DFT results

- Nb-Ta-W compound Nb4TaW (P2/m, monoclinic): SevenNet-l3i5 (machine-learned potential) Γ-point frequency of the computational cell's topmost phonon branch 214.8 cm-1, ΔE_mix vs. I4/mmm Nb2W and I4/mmm Nb2Ta -0.530 meV per atom
- ordered Sn0.125Si0.875 (P3m1, trigonal), uniaxially strained by -2.4% along [1-100], zero transverse strain: vdW-DF3-opt1 D(E) averaged from about 0.2 eV below to about 0.2 eV above EF 0.097 states/eV per atom
- BaTaNbO6 (barium tantalum niobium oxide) (Cm, monoclinic): r2SCAN calculated direct gap Eg,dir 4.205 eV
- cobalt distannide (CoSn2) (I4/mcm, tetragonal): LDA calculated band gap Eg 0.0 eV
- Ag-Bi compound Ag3Bi (Pmmn, orthorhombic), cell parameters taken from Ag3Sb: optB88-vdW D(E) averaged from about 0.2 eV below to about 0.2 eV above EF 0.280 states/eV per atom
- ordered AlTe0.25Se0.25S0.5 (R3m, rhombohedral): rVV10 hole effective mass (harmonic mean over directions) 0.315 m_0, G_VRH 17.23 GPa, E_VRH 43.78 GPa, elastic stiffness constant C11 91.00 GPa, elastic stiffness constant C12 24.95 GPa
- half-Heusler NbIrGe (F-43m), +3% uniaxial strain along [111]: PET-OMat-S (machine-learned potential) average volume per atom 19 Å³ per atom; vs lab value: unstrained NbIrGe (Pnma): volume 15.52 Å³/atom (diffraction)
- ordered NaMgP0.5Sb0.5 (P4mm, tetragonal): evGW0@r2SCAN calculated band gap Eg 1.9 eV
- GaAlN2 (R-3m), at 1.5 GPa: HSE06 calculated band gap Eg 3.8 eV
- Mg-Ni-Ga compound MgNi2Ga (P4/mmm, tetragonal), cell parameters taken from MgPt2Ga: BLYP D(E) averaged from about 0.2 eV below to about 0.2 eV above EF 0.575 states/eV per atom, average band velocity magnitude at EF 4.568 10⁵ m/s, highest spin moment of any atom 0.000 μB
- Zr-Pd-Zn compound Zr4PdZn (P4/mmm, tetragonal): r2SCAN+SOC D(E) averaged from about 0.2 eV below to about 0.2 eV above EF 0.661 states/eV per atom
- Heusler YCu2In: PET-OMAD-S (machine-learned potential) (remark: without LO-TO splitting) highest-frequency Γ mode without LO–TO splitting 191 cm-1
- rutile-type iridium(IV) oxide, -2% uniaxial deformation along [110]: SevenNet-0 (machine-learned potential) strain energy Es 3.794 meV per atom, uniaxial normal stress (compression negative) -5.532 GPa
- SrMg2P2 (strontium magnesium phosphide) (I4/mmm, tetragonal): TM E_f -0.9 eV per atom
- MgPbC4N4S4 (I-4), on the lattice of MgHgC4N4S4: r2SCAN0 calculated direct gap Eg,dir 4.336 eV
- BaVNiP2 (I-4m2): r2SCAN average volume per atom 19 Å³ per atom